Crystal	Symmetry	Functional	Volume per atom [Å³ per atom]	observed
CaSnSe2	I41/amd	HSE06	27.0	-
rhombohedral NaMnTe2	R-3m, No. 166	r²SCAN	27.1	-
monoclinic Hg2MoO4	P2/c, No. 13	r²SCAN	19.3	-
tetragonal ScAsSe3	I4/m, No. 87	r2SCAN+rVV10	29.3	-
hexagonal NaPt2S3	P63mc, No. 186	optB86b-vdW	20.2	-
triclinic (Te2S2)(SO3F)2	P-1, No. 2	HSE06+D3	17.8	-
trigonal Mg3InB2	P3m1, No. 156	r²SCAN	15.8	-
orthorhombic CaNi2O4	Pnma, No. 62	r2SCAN+U	9.9	-
monoclinic CaLuTaN3	C2/m, No. 12	HSE06	12.4	-
2H-NbS2	P63/mmc	optB86b-vdW	19.0	-
rhombohedral ScAlCO	R-3m, No. 166	HSE06	11.6	volume = 11.55 Å³/atom (293 K, diffraction)
orthorhombic ZnGeN2	Pna21	r²SCAN	11.3	volume = 11.40 Å³/atom (diffraction)
rhombohedral B7O3N5	R3m, No. 160	r²SCAN	6.2	-
monoclinic CuRhSe4	P21/c, No. 14	r²SCAN	18.8	-
tetragonal SrIr2Ge2	I4/mmm, No. 139	r2SCAN+rVV10	18.8	-
tetragonal Cu3AlS4	I-42m, No. 121	r²SCAN	17.9	-
Rb3CuO2F2	Pmma	r2SCAN+rVV10	21.5	-
monoclinic CaLaO(O2)F	Cm, No. 8	r²SCAN	14.8	-
orthorhombic Fe2Al2SiB6	Cmmm, No. 65	PBEsol	8.4	-
triclinic NbAsO5	P-1, No. 2	HSE06	10.5	-
rhombohedral Sb2Se3	-	r2SCAN+rVV10	27.2	Sb2Se3 (Pnma): volume = 27.09 Å³/atom (diffraction)
orthorhombic HfVB4	Pbam, No. 55	HSE06	9.1	-
tetragonal MgAgSb	I-4c2, No. 120	r2SCAN+rVV10	22.1	volume = 22.27 Å³/atom (diffraction)
tetragonal ordered In0.2Al0.8As	I-4, No. 82	r2SCAN+rVV10	23.6	-
orthorhombic La8Sn4O3	Pmm2, No. 25	r2SCAN+rVV10	28.0	-
orthorhombic CsSr10SnSb9	Iba2, No. 45	r2SCAN+rVV10	34.8	-
cubic Ba4Pd6Sb17	I-43m, No. 217	r²SCAN	31.1	-
orthorhombic Sc2Se3	Fddd, No. 70	r²SCAN	24.3	-
monoclinic LiIn3AlSnSb3	Cm, No. 8	r²SCAN	30.7	-
orthorhombic NH4In4I5	Cmm2, No. 35	r2SCAN+rVV10	27.2	-
Mo2Re	P-3m1	r²SCAN	15.3	-
tetragonal Ag3In8Ga	P422, No. 89	PBEsol	22.0	-